Computed values

elpasolite Rb2NaScF6
functional: r2SCAN+rVV10
lowest optical vibration at Γ: 69 cm⁻¹
highest vibration at Γ, with the longitudinal shift: 566 cm⁻¹

LiBeBr3 (C2/m)
functional: r2SCAN+rVV10
remark: without LO-TO splitting
highest zone-center phonon: 545 cm-1

NiSi (nickel monosilicide) (Pmmn)
functional: r²SCAN
density: 6.37 g/cm³
energy above competing phases: 61 meV/atom
cohesive energy: 5.07 eV/atom
states at Fermi level: 0.25 per eV per atom
experiment: NiSi (B31 (MnP type), Pnma): density 5.86 g/cm³

CsP2ON3 (Ima2)
functional: r²SCAN
volume: 14.4 Å³/atom

ScRuGe (P-62m)
functional: PBEsol with the coupling to phonons
Sommerfeld coefficient γ: 2.58 mJ/(mol K²)

MnAgSb (P4/nmm)
functional: r²SCAN
magnetic moment: 0.00 μB/atom

AgSbI4 (P2/c)
functional: r2SCAN+rVV10
density: 5.45 g/cm³
energy above competing phases: 22 meV/atom
cohesive energy: 2.28 eV/atom

Li3SbSe3 (P213)
functional: r2SCAN+rVV10
density: 4.24 g/cm³
energy above competing phases: 92 meV/atom
cohesive energy: 3.18 eV/atom

TiGeO4 (Pmn21), temperature: 300
functional: Boltzmann equation in PET-MAD (on a structure that the potential relaxed and DFT didn't)
free path beyond which half of the heat is carried at 300 K by the Boltzmann equation in a learned potential: 10.0 nm

stibioclaudetite (SbAsO3) (P21/c)
functional: r2SCAN+rVV10
formation energy: -1.39 eV/atom

Ra3Ba (Pm-3m)
functional: r²SCAN
volume: 72.4 Å³/atom

Ta4NiGa (P4/mcc)
functional: r²SCAN
formation energy: -0.29 eV/atom

wolframite-type magnesium wolframate (P2/c)
functional: r²SCAN
remark: without LO-TO splitting
highest zone-center phonon: 921 cm-1
experiment: highest zone-centre phonon 916.8 cm⁻¹ (wolframite, single crystal, Raman scattering)

RbAu3S2 (P-3m1)
functional: r²SCAN
electronic permittivity by r2SCAN: 5.94

CsGeIBr2 (Amm2), carriers: electrons
functional: a calculation of masses (PBEsol's bands fitted to HSE06's, with spin-orbit coupling)
least vertical distance from the electrons' band to the next, near its edge, in HSE06: 0.28 eV

ordered Mg0.75Zn0.25 (Cmcm)
functional: r²SCAN
density: 2.87 g/cm³
energy above competing phases: 10 meV/atom
cohesive energy: 1.70 eV/atom
states at Fermi level: 0.34 per eV per atom
experiment: Mg0.75Zn0.25 (amorphous): density 2.65 g/cm³ (metallic glass)